Calculations on YScGaN3 (P3m1) ((0001) in-plane biaxial strain of -3.6%) with PBEsol (remark: without LO-TO splitting) yield a highest-frequency Γ mode without LO–TO splitting of 655 cm⁻¹.

With PET-OMAD-S+D3(BJ) (machine-learned potential), we obtain for wurtzite InAs (P63mc) (remark: without LO-TO splitting) a highest-frequency Γ mode without LO–TO splitting of 219 cm⁻¹. Experimentally, InAs (P63mc) has a highest zone-centre phonon of 217.2 cm⁻¹ (nanostructure, 78 K, Raman scattering).

Calculations on CsNaPb2F6 (R3) with SevenNet-0 (machine-learned potential) (remark: without LO-TO splitting) yield a highest-frequency Γ mode without LO–TO splitting of 350 cm⁻¹.

With PBE, we obtain for rutile TiO2 (P42/mnm) (remark: without LO-TO splitting) a highest-frequency Γ mode without LO–TO splitting of 769 cm⁻¹. When TiO2 (P42/mnm) is measured, the highest zone-centre phonon is 826 cm⁻¹ (rutile, Raman-active B2g mode).

Calculations on PbSnZnS3 (I4mm) with PET-OMAD-S (machine-learned potential) (remark: without LO-TO splitting) yield a highest-frequency Γ mode without LO–TO splitting of 322 cm⁻¹.

Calculations on AlN (F-43m) (-1% biaxial strain in the (111) plane) with MEAM (force field) (remark: without LO-TO splitting) yield a highest-frequency Γ mode without LO–TO splitting of 823 cm⁻¹. Experimentally, AlN (F-43m) has a highest zone-centre phonon of 646 cm⁻¹ (film, infrared spectroscopic ellipsometry).

Calculations on Ga5Sb3Bi2 (R3m) with PET-OMat-S (machine-learned potential) (remark: without LO-TO splitting) yield a highest-frequency Γ mode without LO–TO splitting of 204 cm⁻¹.

Calculations on a two-dimensional (2D) nanosheet of CuTe with PBEsol (remark: without LO-TO splitting) yield a highest-frequency Γ mode without LO–TO splitting of 219 cm⁻¹.

With PET-OMat-S (machine-learned potential), we obtain for V3AlC2 (P63/mmc) (remark: without LO-TO splitting) a highest-frequency Γ mode without LO–TO splitting of 720 cm⁻¹.

Calculations on Hf2SnGeO8 (Immm) with PBEsol (remark: without LO-TO splitting) yield a highest-frequency Γ mode without LO–TO splitting of 778 cm⁻¹.

With PBE, we obtain for alpha′-FeCo (remark: without LO-TO splitting) a highest-frequency Γ mode without LO–TO splitting of 240 cm⁻¹.

With PBE, we obtain for Pb2ZrSnO6 (P4/mmm) (remark: without LO-TO splitting) a highest-frequency Γ mode without LO–TO splitting of 706 cm⁻¹.